Computed values

rhombohedral MgZnO$_2$ (space group R3m, rhombohedral), -2.25% (10-10) biaxial strain by rigid-ion Morse (force field) -> frequency of the lowest Γ-point optical mode (negative values denote imaginary frequencies) 101.2 1/cm
cubic BaSrZr$_2$O$_6$ (space group Fm-3m, cubic) by GGA-PBEsol -> unit-cell edge length a 8.317 Å, density ρ 5.811 g/cc, mean nearest-neighbour (NN) spacing 2.252 Å, shortest Zr–X distance (X any atom) 2.079 Å
cubic perovskite SrFeO$_3$, AFM, alternating (111) planes by GGA-PBEsol -> magnetic moment per atom 0.0 Bohr magnetons per atom [measured: SrFeO3 (Pm-3m): saturation moment per atom = 0.7 μB (in a saturating field, 4 K, pulsed-field magnetization along [111])]
NiSi (space group F-43m) by PW91 -> average DOS within approximately ±0.2 eV of the Fermi level 0.474 states/eV per atom, mean Fermi velocity ⟨v$_F$⟩ 8.522 10⁵ m/s
monoclinic Ba$_2$YCu$_5$S$_6$ (space group C2/m, monoclinic), +1.5% (100) biaxial strain by GGA-PBEsol -> hole effective mass (harmonic mean over directions) 0.756 mₑ
tetragonal Ba$_2$InNbO$_6$ (space group P4/mmm, tetragonal), -1% (001) biaxial strain by SevenNet-l3i5 (machine-learned potential) -> strain energy E$_s$ 2.720 meV atom⁻¹, mean in-plane normal stress in the tension-positive convention -2.947 GPa
trigonal GaScN$_2$ (space group P3m1, trigonal) by PET-OMAD-S (machine-learned potential) -> volume 10 Å³ per atom
Cd$_2$In$_2$O$_5$, 2D sheet by HSE06@PBE -> EA 6.8 eV
tetragonal Ba$_3$ZrTi$_2$O$_9$ (space group P4mm, tetragonal) by mBJ -> computed direct gap E$_g$,dir 2.915 eV
orthorhombic Sn$_5$ZnO$_6$ (space group Pmm2, orthorhombic), uniaxial strain ∥ [010]: +2%, transverse dimensions constant by PBE+D3 -> computed band gap 0.4 eV
bridgmanite (MgSiO$_3$) (space group Pnma, orthorhombic), +1.5% [100] uniaxial strain by DFT-LDA -> electron effective mass 0.44 mₑ
Ge3Si (space group C2/m), -0.8% biaxial strain in the (100) plane by GGA-PBEsol -> maximum distance from Ge to its first-shell neighbors 2.453 Å, lattice strain perpendicular to the (100) planes 0.334 %
rhombohedral Pb$_2$ZrTiO$_6$ (space group R3m, rhombohedral) by MACE-MPA-0 (machine-learned potential) -> relative energy E$_{rel}$ (reference: I4mm structure) -0.14 meV atom⁻¹
rhombohedral MgSO (space group R3m, rhombohedral), +0.8% (0001) biaxial strain by HSE06 hybrid DFT -> computed band gap 0.7 eV
hexagonal Al$_2$CO (space group P-6m2, hexagonal), P = 3 GPa by GW (G0W0 from PBE) -> computed direct gap E$_g$,dir 3.377 eV
monoclinic RuPdNi$_2$Si$_4$ (space group Pm, monoclinic), +2.25% [010] uniaxial strain by GGA-PBEsol -> unit-cell edge length a 5.473 Å, lattice constant b 3.142 Å, lattice parameter c 6.043 Å, density ρ 6.986 g/cc, mean nearest-neighbour (NN) spacing 2.333 Å, minimum distance from Ni to its nearest neighbors 2.324 Å
NbW5 (space group Cmmm) by GGA-PBEsol -> average DOS within approximately ±0.2 eV of the Fermi level 0.418 states/eV per atom, modulus of rigidity (Hill average) 138.0 GPa, E$_{VRH}$ 358.4 GPa
monoclinic H$_2$InFeS$_4$ (space group Pm, monoclinic) by GGA-PBEsol -> volume 16 Å³ per atom
A15 Nb3Al (space group Pm-3n), -1% biaxial strain in the (110) plane by r2SCAN meta-GGA (remark: doubtful) -> strain energy E$_s$ -0.968 meV atom⁻¹
trigonal Mg$_2$ZnO$_3$ (space group P-3m1, trigonal), +1% (0001) biaxial strain by GGA-PBEsol -> hole effective mass (harmonic mean over directions) 1.080 mₑ, strain energy E$_s$ 1.971 meV atom⁻¹, mean in-plane normal stress in the tension-positive convention 3.575 GPa
half-Heusler MgAuSn by PET-MAD-S 1.6 (machine-learned potential) (remark: without LO-TO splitting) -> highest-frequency Γ mode without LO–TO splitting 213 1/cm
PtGe3Se3Te (space group P4/mmm), +2% uniaxial strain along [110] by r2SCAN meta-GGA (remark: doubtful) -> average DOS within approximately ±0.2 eV of the Fermi level 0.223 states/eV per atom
Pb2TiSiO6 (space group Fm-3m) by GGA-PBEsol (remark: without LO-TO splitting) -> highest-frequency Γ mode without LO–TO splitting 773 1/cm
ZnHfO3 (space group R3c), +2% biaxial strain in the (11-20) plane by GGA-PBE -> unit-cell edge length a 5.390 Å, lattice parameter c 14.75 Å, density ρ 7.973 g/cc, mean nearest-neighbour (NN) spacing 2.008 Å, minimum distance from Hf to its nearest neighbors 2.070 Å, maximum distance from Hf to its first-shell neighbors 2.157 Å